Computed values

According to HSE06@PBE, Zn$_3$PbMg$_2$Te$_6$ (P3m1, No. 156) has a calculated VBM–CBM gap of 1.60 eV.

According to DFT-PBE, ScGa$_2$InN$_4$ (P-42m, No. 111) has a calculated VBM–CBM gap of 1.80 eV.

In experiments on unstrained Te (hexagonal, P3121), the band gap is 0.33 eV. At the DFT (LDA) level, tellurium (Pm-3m, No. 221) (+3.38% shear strain between [100] and [001]) shows a calculated VBM–CBM gap of 0.00 eV.

At the DFT-PBEsol level, Zr$_2$LaNaO$_6$ (Fm-3m, No. 225) shows a calculated VBM–CBM gap of 2.65 eV.

At the DFT-HSE06 level, AlGaIn2Sb4 (P-4m2, no. 115) shows a calculated VBM–CBM gap of 0.38 eV.

Measurements on Ga0.75In0.25As (alloy, F-43m) find a band gap of 1.18 eV (film, strained on GaAs, optical measurement). At the PBE0 level, luzonite-type Ga$_{0.75}$In$_{0.25}$As shows a calculated VBM–CBM gap of 1.60 eV.

At the DFT-PBEsol level, TlCu$_2$Se$_2$O$_{10}$ (C2/m, No. 12) (-3% biaxial strain in the (001) plane) shows a calculated VBM–CBM gap of 0.00 eV.

At the DFT-r2SCAN level, VNb$_3$O$_8$ (Cmmm, No. 65) (+1.2% uniaxial strain along [001]) shows a calculated VBM–CBM gap of 0.00 eV.

At the PBE0 level, InScYN$_3$ (P3m1, No. 156) (+1.6% biaxial strain in the (10-10) plane) shows a calculated VBM–CBM gap of 2.84 eV.

At the DFT-PBE level, AlGaSc$_2$O$_6$ (P-6m2, No. 187) (at 16 GPa) shows a calculated VBM–CBM gap of 3.90 eV.

According to GFN1-xTB (tight binding), GeSi5C5Sn (P3m1) (+2.4% biaxial strain in the (0001) plane) has a calculated VBM–CBM gap of 0.00 eV.

According to DFT-HSE06, a 2D form of tin(II) bromide has a calculated VBM–CBM gap of 2.97 eV.

According to DFT (LDA), Ni3Pd (Fm-3m) (at 7.5 GPa) has a calculated VBM–CBM gap of 0.00 eV.

According to DFT-PBE, inverse spinel magnesium gallate (Imma, No. 74) has a calculated VBM–CBM gap of 2.43 eV.

At the DFT-r2SCAN level, GaIn$_2$NAs$_2$ (P3m1, No. 156) (at 1.5 GPa) shows a calculated VBM–CBM gap of 0.00 eV.

At the DFT (LDA) level, PtHfS$_4$ (C2/m, No. 12) shows a calculated VBM–CBM gap of 0.43 eV.

At the PBE0@PBE level, SnPbO$_2$ (Pma2, No. 28) (-1% biaxial strain in the (001) plane) shows a calculated VBM–CBM gap of 2.92 eV.

According to GW (G0W0 from PBE), HfZrGe2O8 (P2) has a calculated VBM–CBM gap of 5.55 eV.

When ZnTiO3 (R-3) is measured, the band gap is 3.1 eV. At the DFT-PBEsol level, ilmenite-type zinc metatitanate (R-3, No. 148) shows a calculated VBM–CBM gap of 3.08 eV.

Experiment gives WS2 (R3m) an optical gap of 2.07 eV (3R). According to DFT-PBE, 3R-tungsten disulfide (R3m, No. 160) has a calculated VBM–CBM gap of 0.90 eV.

In experiments on unstrained LiBr (NaCl structure, Fm-3m), the band gap is 7.6 eV. According to GLLB-SC, lithium bromide (P6$_3$/mmc, No. 194) (-3% biaxial strain in the (10-10) plane, other dimensions held) has a calculated VBM–CBM gap of 8.46 eV.

At the PBE0 level, K$_4$TeO$_5$ (P-1, No. 2) shows a calculated VBM–CBM gap of 4.22 eV.

According to DFT-r2SCAN, Ag$_8$LuKSb$_4$ (C2/m, No. 12) (at 1.5 GPa) has a calculated VBM–CBM gap of 0.00 eV.

According to DFT-PBE, Zr$_4$Ta$_2$CN$_5$ (P3m1, No. 156) (on the lattice of Ta2Mo4CN5) has a calculated VBM–CBM gap of 0.00 eV.

At the r2SCAN+rVV10 level, Al$_4$NiPt$_3$ (R3, No. 146) shows a calculated VBM–CBM gap of 0.00 eV.

According to TPSS, AlB$_5$N$_6$ (P3m1, No. 156) has a calculated VBM–CBM gap of 3.28 eV.

In experiments on PbTe (Fm-3m), the band gap is 0.3 eV (approximate). According to r2SCAN+rVV10, lead telluride (Fm-3m, No. 225) has a calculated VBM–CBM gap of 1.01 eV.

At the DFT-r2SCAN level, TaNa$_3$Se$_4$ (I-43m, No. 217) shows a calculated VBM–CBM gap of 1.97 eV.

In experiments on unstrained BN (phase not stated), the band gap is 6.4 eV (300 K, indirect). According to HSE06@PBE, w-boron nitride (+1.5% biaxial strain in the (0001) plane, other dimensions held) has a calculated VBM–CBM gap of 6.68 eV.

At the HSE06@PBE level, a 2D form of Bi$_2$Sb$_4$Se$_6$Te$_3$ (+2.4% biaxial strain in its plane) shows a calculated VBM–CBM gap of 1.04 eV.

At the LAK level, ZnGaAlSe4 (I-4) shows a calculated VBM–CBM gap of 2.77 eV.

In experiments on TiO2 (anatase, I41/amd), the band gap is 3.14 eV (powder, single-beam photoacoustic spectroscopy). At the DFT-HSE06 level, titanium dioxide (P3$_2$21, No. 154) shows a calculated VBM–CBM gap of 5.07 eV.